Calculated properties

RhRu3N (space group Pm-3m) was studied in PET-OMat-S (machine-learned potential), where its longitudinal speed of sound in a polycrystal equals 6.535 km/s, its transverse speed of sound in a polycrystal equals 3.642 km/s and its elastic Debye temperature equals 517.5 K.
Cu3As (space group Pm-3m) was studied in PET-OMAD-S (machine-learned potential), where its longitudinal speed of sound in a polycrystal equals 4.419 km/s, its transverse speed of sound in a polycrystal equals 1.979 km/s and its elastic Debye temperature equals 285.4 K.
Al2CoLi (space group Fm-3m) was studied in MACE-MPA-0 (machine-learned potential), where its longitudinal speed of sound in a polycrystal equals 7.048 km/s, its transverse speed of sound in a polycrystal equals 4.200 km/s and its elastic Debye temperature equals 597.6 K.
FeCo3 (space group Pm-3m) was studied in SevenNet-0 (machine-learned potential), where its longitudinal speed of sound in a polycrystal equals 5.519 km/s, its transverse speed of sound in a polycrystal equals 2.338 km/s and its elastic Debye temperature equals 351.8 K.
rock salt mercury telluride was studied in optB88-vdW, where its longitudinal speed of sound in a polycrystal equals 2.778 km/s, its transverse speed of sound in a polycrystal equals 1.294 km/s and its elastic Debye temperature equals 141.3 K. As measured, HgTe (F-43m) has a longitudinal speed of sound of 2.76 km/s (298 K) and a Debye temperature of 141.5 K.
cubic GeTe (space group Fm-3m) was studied in PBEsol, where its longitudinal speed of sound in a polycrystal equals 4.263 km/s, its transverse speed of sound in a polycrystal equals 2.660 km/s and its elastic Debye temperature equals 295.7 K. In the lab, GeTe (R3m) shows a longitudinal speed of sound of 3.3 km/s (polycrystal, resonant ultrasound spectroscopy) and a transverse speed of sound of 1.74 km/s (polycrystal, 300 K, resonant ultrasound). In the lab, GeTe (trigonal, distorted NaCl, R3m) shows a Debye temperature of 205 K (calorimetric, 3-D Debye fit to heat capacity, 50 K to room temperature).
Within SCC-DFTB (tight binding), open-framework silicon (Si24) is found to have a longitudinal speed of sound in a polycrystal of 8.443 km/s, a transverse speed of sound in a polycrystal of 4.835 km/s and an elastic Debye temperature of 570.8 K. In the lab, Si (Fd-3m) shows a longitudinal speed of sound of 8.95 km/s (298 K, isotropic average from elastic moduli) and a transverse speed of sound of 5.4 km/s. In the lab, Si (cubic, Fd-3m) shows a Debye temperature of 645 K (single crystal).
Within MACE-MPA-0 (machine-learned potential), SrCaZr2O6 (space group Fm-3m) is found to have a longitudinal speed of sound in a polycrystal of 7.670 km/s, a transverse speed of sound in a polycrystal of 4.276 km/s and an elastic Debye temperature of 580.0 K.
Cd4N (space group Pm-3m) was studied in PET-OMat-S (machine-learned potential), where its longitudinal speed of sound in a polycrystal equals 3.084 km/s, its transverse speed of sound in a polycrystal equals 1.154 km/s and its elastic Debye temperature equals 142.3 K.
rock salt niobium carbide (space group Fm-3m) was studied in PET-OMAD-S (machine-learned potential), where its longitudinal speed of sound in a polycrystal equals 7.484 km/s, its transverse speed of sound in a polycrystal equals 4.107 km/s and its elastic Debye temperature equals 612.4 K. Measurements on it find a Debye temperature of 740 K (NaCl type, from elastic constants).
Within PBE, ordered AlAs0.75Sb0.25 (space group Amm2) is found to have a longitudinal speed of sound in a polycrystal of 5.411 km/s, a transverse speed of sound in a polycrystal of 3.107 km/s and an elastic Debye temperature of 350.7 K.
CoHfSi (space group F-43m) was studied in PBEsol, where its longitudinal speed of sound in a polycrystal equals 4.970 km/s, its transverse speed of sound in a polycrystal equals 2.307 km/s and its elastic Debye temperature equals 309.6 K.